DFT results

Crystal	Space group	System	Functional	Remark	Result	measured
arsenic triselenide	C2/m	-0.5% uniaxial strain along [010]	rVV10	without LO-TO splitting	highest phonon wavenumber at q = 0 (without LO–TO splitting) 228 cm⁻¹	-
TiSi₃C₄	R3m	-	HSE06	-	calculated minimum direct band gap 2.356 eV	-
CaLaRu₂Sn₂	P4mm	-	PET-MAD-S 1.6 (machine-learned potential)	-	mean atomic volume 24.5 Å3/atom	-
Ag₂PbSnCl₆	R3	-	PET-MAD-S 1.6 (machine-learned potential)	-	mean atomic volume 28.1 Å3/atom	-
In₃GaAsSb₃	Pm	-	r²SCAN	-	lowest optical phonon frequency at Γ (imaginary shown as negative) 32.37 cm⁻¹	-
ordered Rb₀.₅Li₀.₅Br	Immm	at 4.5 GPa	r²SCAN	without LO-TO splitting	highest phonon wavenumber at q = 0 (without LO–TO splitting) 447 cm⁻¹	-
Ti4IrPt3Ge4	P-43m	-	r²SCAN	-	N(E) within ~0.4 eV of EF 0.674 states/eV per atom; G_VRH 54.14 GPa; Hill Young's modulus EH 146.8 GPa; ω_max(Γ) of the simulation cell 289.4 cm⁻¹; mixing enthalpy with respect to F4̄3m TiPtGe and F4̄3m TiIrGe -4.318 meV per atom; Poisson's ratio (Voigt–Reuss–Hill average) 0.356	-
Lu₂Sn	P6₃/mmc	-	HSE06	without LO-TO splitting	highest phonon wavenumber at q = 0 (without LO–TO splitting) 145 cm⁻¹	-
Mn₃Cu	Pm3̄m	-	optB86b-vdW	-	formation energy from the elements 0.22 eV atom⁻¹	-
SrCdO2	P3121	-	PBEsol	without LO-TO splitting	highest phonon wavenumber at q = 0 (without LO–TO splitting) 525 cm⁻¹	-
ZrTiNi₂Ge₄	P4mm	-	HISS	-	compression modulus 139 GPa	-
BaSrRuCdO6	Cm	-	PBEsol+SOC	-	magnetization M 0.20 μB per atom	-
YZnGa2	P4/mmm	-	r²SCAN	-	mean atomic volume 18.8 Å3/atom	-
nickel oxide	R3̄m	-3% uniaxial strain along [1-100]	r²SCANh	doubtful: the step to a band edge, which was taken from another method's bands, may not hold here	calculated energy band gap 3.98 eV	unstrained NiO (R-3m): band gap = 4.0 eV (powder, O K-edge x-ray emission and absorption)
Sn₃Mg₃Se₅Te	P3m1	-	HSE06	-	mean atomic volume 32.8 Å3/atom	-
InGa3N3As	P3m1	-	PBEsol	-	compression modulus 122 GPa	-
Si₂Ge₃C	Imm2	-	HSE06	doubtful	calculated energy band gap 0.27 eV	-
AgZn₃InS₅	P1	-	r²SCAN0	-	calculated energy band gap 3.43 eV	-
LaYNi8Ge2	Immm	-	r²SCAN	-	calculated density 8.259 g cm⁻³; average distance from each atom to its closest neighbor 2.490 angstrom; unit-cell edge length a 5.079 angstrom; b-axis length 7.987 angstrom; lattice parameter c 8.352 angstrom; La–neighbour distance averaged over the 18 closest atoms 3.080 angstrom	-
TbRu₂B₂	I4/mmm	-	r²SCAN	-	magnetization M 1.24 μB per atom	-
LiAg₂NbS₄	P4̄2m	-	HSE06	-	calculated energy band gap 2.46 eV	-
Mg3ZnSe4	I-42m	-	PBEsol	-	mean atomic volume 25.2 Å3/atom	-
ZnSnBi₂	I4̄2d	-	HSE06	-	N(E) within ~0.2 eV of EF 0.026 states/eV per atom	-
wurtzite zinc oxide	P6₃mc	-0.75% biaxial strain in the (10-10) plane	DD-r²SCANH	-	calculated energy band gap 3.35 eV	unstrained ZnO (P63mc): band gap = 3.44 eV (0 K)
Hg₂GeSiAs₄	I4̄	-	optB88-vdW	-	mean atomic volume 25.7 Å3/atom	-
BaCuSi	P6₃/mmc	-	r²SCAN+SOC	-	calculated energy band gap 0.00 eV	-
PtCu₃	Pm3̄m	+1.2% biaxial strain in the (001) plane	PBEsol	-	lowest optical phonon frequency at Γ (imaginary shown as negative) 138.0 cm⁻¹	-
CsGeSbI6	P312	at 2 GPa	HSE06	-	relative volume change -15.66 %	-
ordered W₀.₅Mo₀.₅	P4₂/mmc	-	HSE06	-	calculated energy band gap 0.00 eV	-
Pd₂AuIn₄	C2/m	+4.5% shear strain between [010] and [001]	mBEEF	-	calculated energy band gap 0.00 eV	-
ordered GaP₀.₅As₀.₅	R3̄m	-	PBEsol	-	calculated energy band gap 0.35 eV	GaP0.5As0.5 (alloy, F-43m): band gap = 2.0 eV (300 K)
YCo	P2₁/m	-	r²SCAN	-	mean atomic volume 20.1 Å3/atom	-